1. Ga5P3Se3 (Pmc2_1): r2SCAN+rVV10 formation energy per atom -0.58 eV/atom
2. Sr3RuO5 (P4/mbm): r²SCAN (remark: the magnetic order is undecided) maximum local magnetic moment 1.10 μB, magnetization 0.18 T, Fermi-level spin polarization magnitude 100 %, E(lowest non-FM order) − E(FM) 0.0 meV per magnetic atom
3. rutile GeO2 (P42/mnm), temperature: 300: Boltzmann equation in r2SCAN isotropic average of the lattice thermal conductivity tensor at 300 K (Boltzmann transport, r2SCAN meta-GGA) 46.76 W m⁻¹ K⁻¹, 300 K lattice thermal conductivity (LTC) in the lowest-κ direction from r2SCAN Boltzmann transport calculations 39.02 W m⁻¹ K⁻¹, r2SCAN Boltzmann-transport lattice thermal conductivity anisotropy (highest/lowest direction) at 300 K 1.60, average frequency-normalised phonon linewidth at 300 K (Boltzmann transport, r2SCAN) 0.86 %, relative coherence contribution to the lattice thermal conductivity at 300 K (BTE, r2SCAN) 0.56 %; vs experiment: GeO2 (P42/mnm): thermal conductivity 52.9 W/(m K) (film, 1100 nm, along c, 300 K, time-domain thermoreflectance)
4. LiCoSiO4 (Imma): r2SCAN+U B0 188 GPa
5. InAsS4 (I-4): r2SCAN+rVV10 average volume per atom 25.3 Å3/atom
6. BaAl3 (Cmcm), spin-orbit: if heavy: r2SCAN with the coupling to phonons electronic heat capacity coefficient calculated with r2SCAN, after any correction for spin-orbit interaction 4.79 mJ/(mol K²)
7. WTc (P4_2/mmc), (221) face: r²SCAN surface energy σ 3.23 J m-2
8. Mn5GeO12 (Cmmm): r²SCAN shear modulus 127 GPa, E 327 GPa
9. Cs2HfO3 (Cmcm), temperature: 300: HSE06 lattice part of the thermal conductivity parallel to c at 300 K (Boltzmann transport theory, HSE06 hybrid DFT) 2.18 W m⁻¹ K⁻¹
10. Sc2ZrC4 (P4/mmm), spin-orbit: if heavy: r2SCAN with the coupling to phonons electronic heat capacity coefficient calculated with r2SCAN, after any correction for spin-orbit interaction 7.47 mJ/(mol K²)
11. ZnBeTe2 (P-4m2): r²SCAN density ρ 5.36 g/cc, decomposition energy ΔEd (compound minus competing phases) 21 meV per atom, cohesive energy (E_coh) 2.95 eV/atom
12. CdInGaSnP4 (P222), (010) face: r2SCAN+rVV10 surface energy σ 1.00 J m-2
13. CaGa3AlThN6 (P1), (1-10) surface: GGA-PBEsol surface energy σ 1.46 J m-2
14. YInN2 (P3m1), (11-20) face: r²SCAN valence band maximum below the vacuum level 4.24 eV
15. KAgAu (Pmma): r2SCAN+rVV10 magnetization M 0.00 Bohr magnetons per atom
16. AgHg2AlTe4 (I-42m): r2SCAN+rVV10 magnetization M 0.00 Bohr magnetons per atom
17. wurtzite MgS (P6_3mc): r2SCAN, for one domain at 0 K magnitude of the longitudinal piezoelectric coefficient d33 along c 12.6 pC/N
18. W2P4TeSe3 (Pm): r2SCAN+rVV10 magnetization M 0.00 Bohr magnetons per atom
19. Te4S (C2), (110) face: r2SCAN+rVV10 surface energy σ 0.23 J m-2
20. LiGaAs4 (F222): r2SCAN+rVV10 average volume per atom 22.1 Å3/atom
21. Rb2CdSiTe4 (C2): r2SCAN+rVV10 magnetization M 0.00 Bohr magnetons per atom
22. AcTaO4 (P2_1/c): HSE06 calculated energy gap 5.59 eV
23. ordered Zr0.2Ti0.8C (R-3m): r²SCAN density ρ 5.30 g/cc, decomposition energy ΔEd (compound minus competing phases) 46 meV per atom, cohesive energy (E_coh) 7.19 eV/atom, N(EF) 0.13 per eV per atom
24. pyrite-type MgTe2 (Pa-3), temperature: 300: r2SCAN+rVV10 lattice thermal conductivity along the most conductive direction at 300 K (BTE, r2SCAN) 4.38 W m⁻¹ K⁻¹, isotope-pure κph at T = 300 K, averaged over directions (BTE, r2SCAN) 4.86 W m⁻¹ K⁻¹, relative weight of four-phonon processes in the scattering of heat-conducting phonons at 300 K (r2SCAN Boltzmann transport) 21.5 %, κ-weighted median phonon MFP (r2SCAN, BTE, 300 K) 32.3 nm, r2SCAN-BTE κl ∥ a at 300 K 4.38 W m⁻¹ K⁻¹, component of the lattice thermal conductivity tensor along b at 300 K (DFT-r2SCAN, BTE) 4.38 W m⁻¹ K⁻¹
25. RhSbSe (Pmn21): r²SCAN B0 119 GPa
26. As2Te2Se (R-3m), carriers: electrons: PBEsol, with the gap widened to HSE06's electronic part of the relative permittivity after widening the bandgap to that of HSE06 32.3, ε_static (Eg widened to the HSE06 value) 123.1
27. Li2SnSe2Cl2 (R-3m): r²SCAN formation energy per atom -1.33 eV/atom
28. LiLaZn12 (Fm-3c): r²SCAN average volume per atom 15.3 Å3/atom
29. Ag2ZnSiO4 (P2_1/c): r2SCAN, without spin-orbit coupling, over all directions electron effective mass 0.43 mₑ
30. Os4Te3Se2S3 (R3): r2SCAN+rVV10 B0 170 GPa
31. Zn3WN4 (P-43m): r²SCAN calculated energy gap 2.27 eV; vs experiment: Zn3WN4 (Pmn21): band gap 4.0 eV (powder, diffuse reflectance)
32. SnTa2O6 (P4): r²SCAN formation energy per atom -2.70 eV/atom